First-principles data

At the LDA level, a nanosheet of Sn1 Ta1 Te6 Ti1 shows a density of states N(E) averaged over approximately EF ± 0.2 eV of 0.375 states/eV per atom. According to rigid-ion Morse (force field), Ca1 O3 Sn1 (R-3) has a volume of 13 Å³ per atom. Measurements on Ca1 O3 Sn1 (R-3) find a volume of 13.29 Å³/atom (diffraction). According to LDA, FeO (P42/mmc) (remark: not the ground state) has a density of states N(E) averaged over approximately EF ± 0.2 eV of 0.973 states/eV per atom, an average band velocity magnitude at EF of 1.722 10⁵ m/s, a spin polarization near EF of -66.97 % and a maximum local spin moment of 2.132 μB. In the lab, FeO (Fm-3m) shows an ordered moment of 4.03 μB (for Fe, for the composition Fe₀.₉₉O, at 8 K, by neutron diffraction, on a powder). According to LDA, NaZn2In2 (I4/mmm) (on the lattice of NaZn2Al2) has a calculated Eg of 0.0 eV. According to Stillinger-Weber (force field), Cd3 S1 Se3 Zn1 (R3m) has a volume of 26 Å³ per atom. According to PBEsol, ordered W0.5Mo0.5O3 (Fm-3m) ((001) in-plane biaxial strain of +3%) has a theoretical density of 5.409 g cm⁻³, an avg. NN distance rNN of 1.893 Å, a shortest center-to-vertex distance in the O coordination polyhedron of 1.839 Å, a largest O–ligand distance in the first coordination shell of 1.981 Å and a strain perpendicular to the (001) plane of -0.359 %. At the HSE06 level, cubic ZrO2 (Fm-3m) (at 16 GPa) shows a calculated lowest direct bandgap of 5.751 eV. In the lab, ZrO2 (monoclinic, P21/c) at ambient pressure shows a smallest direct gap of 5.3 eV (electron energy loss spectroscopy). At the LDA level, Mn2SnMoO7 (Cm) (-2% biaxial strain in the (001) plane) shows a volume of 13 Å³ per atom. According to PBEsol, a nanosheet of Bi2 Cr1 S2 Te2 (+4.5% in-plane biaxial strain) has a net magnetization of 0.6 μ_B/atom. At the PBEsol level, AgNaO (P4/mmm) (at 2.5 GPa) shows a theoretical density of 5.533 g cm⁻³, an avg. NN distance rNN of 2.126 Å and an average Na-site bond length (2 nearest neighbors) of 2.335 Å. According to PBE, KLaRuO4 (I4mm) (+4.5% biaxial strain in the (001) plane) has an electronic DOS g(EF) of 1.207 states/eV per atom and a direction-averaged in-plane stress σip (positive for tension) of 8.263 GPa. At the r2SCAN level, C1 Hf1 N5 V5 (P3m1) shows a lattice parameter a of 2.848 Å, a cell length c of 15.90 Å, a theoretical density of 7.661 g cm⁻³, an avg. NN distance rNN of 2.092 Å, a shortest center-to-vertex distance in the V coordination polyhedron of 2.065 Å and a largest V–ligand distance in the first coordination shell of 2.102 Å.